Ge3Hf3N8 (Pm) / r2SCAN / theoretical smallest direct gap: 1.646 eV
Al6PAs2Sb3 (#156), +0.75% biaxial strain in the (0001) plane / PBE0 / theoretical smallest direct gap: 1.753 eV
Fe7CoPdNi5 (P4mm), -1.5% biaxial strain in the (001) plane / vdW-DF-C09 / theoretical band-gap energy: 0.00 eV
Sn4GeSi7 (Cm) / r2SCAN / minimum distance from Si to its nearest neighbors: 2.369 angstrom / distance from silicon to the furthest atom in its first coordination sphere: 2.620 angstrom
In3Li5O4 (Pm) / SevenNet-l3i5 (machine-learned potential) (remark: doubtful: it relaxed to a cell whose proportions differ from the given one's by over 8%) / average volume per atom: 15.2 A^3/atom
Rb2LiVS4 (Fddd) / r2SCAN / average volume per atom: 28.2 A^3/atom [experiment: volume = 27.53 Å³/atom (diffraction)]
ordered InTe0.5Se0.5, ultrathin sheet, +0.75% biaxial strain in its plane / r2SCAN+SOC / E_strained − E_unstrained: 0.856 meV atom⁻¹ / mean normal membrane stress (tension positive): 0.475 N/m
Ge3Si3N8 (R-3m) / LAK / hole effective mass m_h* harmonically averaged over directions: 0.671 m_e
Li3Mn3SbO8 (#12), +3.6% biaxial strain in the (001) plane, other dimensions held / MACE-MPA-0 (machine-learned potential) / E_strained − E_unstrained: 17.02 meV atom⁻¹ / ⟨σ_∥⟩ (tension positive): 6.187 GPa
LiAsO3 (#167) / PBEsol / average volume per atom: 11.0 A^3/atom [experiment: LiAsO3 (R-3): volume = 9.48 Å³/atom (diffraction)]
MoAg (#65) / LDA / DOS near E_F (about ±0.2 eV): 0.658 states/eV per atom / mean magnitude of the group velocity on the Fermi surface: 5.876 10⁵ m/s
β-quartz SiO2, +1% biaxial strain in the (10-10) plane / SCAN / theoretical band-gap energy: 6.16 eV [experiment: unstrained SiO2 (phase not stated): band gap = 9.0 eV (300 K)]
LiYNCl (R3m) / PET-OMat-S+D3(BJ) (machine-learned potential) / lowest optical phonon frequency at Γ (imaginary shown as negative): 120.1 1/cm
ordered RuGe0.5Si0.5 (#4), +1.5% biaxial strain in the (001) plane / PBEsol / distance from germanium to the furthest atom in its first coordination sphere: 3.010 angstrom / strain along the (001) plane normal: -1.597 %
TiAl3-type Pd3In (I4/mmm), started as I4/mmm (form 2) / PET-OMAD-S (machine-learned potential) / bulk modulus K: 161 GPa
ZrTa2C3 (#15) / SCAN / DOS near E_F (about ±0.4 eV): 0.272 states/eV per atom
SnSSe (#160), -0.8% uniaxial strain along [1-100] / PBEsol / average volume per atom: 24.7 A^3/atom
InAl3Sb4 (Pmm2), -2.25% biaxial strain in the (100) plane / MACE-MPA-0 (machine-learned potential) / E_strained − E_unstrained: 9.290 meV atom⁻¹ / ⟨σ_∥⟩ (tension positive): -2.144 GPa
SnSi5Ge6 (Pm), -1.6% uniaxial strain along [100] / GFN1-xTB (tight binding) (remark: doubtful) / electron effective mass m*: 0.31 m_e
HfRhGe (#189), -3% biaxial strain in the (10-10) plane / PET-OMat-S (machine-learned potential) / E_strained − E_unstrained: 25.99 meV atom⁻¹ / ⟨σ_∥⟩ (tension positive): -8.683 GPa
GeSi2O6 (#21), +1% uniaxial strain along [100] / optB88-vdW / E_strained − E_unstrained: 0.495 meV atom⁻¹ / σ (uniaxial, tension positive): 1.109 GPa
C15 TiCo2 / MACE-MPA-0 (machine-learned potential) / average volume per atom: 12.5 A^3/atom [experiment: volume = 12.55 Å³/atom (diffraction)]
B27 FeB, spins alternating (010) planes / revPBE / net magnetization: 0.00 μ_B/atom [experiment: FeB (FeB type, Pnma): saturation moment per atom = 0.56 μB (bulk magnetic measurements)]
Pb4S2SeTe (Pm), +0.75% biaxial strain in the (100) plane / PBE0@PBE / theoretical smallest direct gap: 1.365 eV
Fe2Co3PtNi2 (#47) / r2SCAN / net magnetization: 1.62 μ_B/atom
VMnZn (#40) / PET-OMat-S (machine-learned potential) / average volume per atom: 13.2 A^3/atom
Co6Al2C (P4/mmm) / PBE / formation energy: -0.23 eV per atom
antifluorite Mg2Pb, -1.5% uniaxial strain along [001] / PBEsol (remark: without LO-TO splitting) / ω_max(Γ): 213 1/cm
Na3FeAl9Si5 (#189) / PBE / maximum atom-resolved spin moment: 0.000 Bohr magnetons
TiVO4 (#26) / PBEsol (remark: doubtful: it includes the strain energy of another functional's geometry) / formation energy: -2.67 eV per atom
AgCuZn2 (#123), +1.5% uniaxial strain along [110] / PBEsol / DOS near E_F (about ±0.2 eV): 0.241 states/eV per atom / mean magnitude of the group velocity on the Fermi surface: 12.30 10⁵ m/s / E_strained − E_unstrained: 0.827 meV atom⁻¹ / σ (uniaxial, tension positive): 1.397 GPa
W2IrCo5 (#38) / r2SCAN / DOS near E_F (about ±0.2 eV): 0.528 states/eV per atom / electron spin polarization in an energy window around E_F: 14.71 % / maximum atom-resolved spin moment: 1.089 Bohr magnetons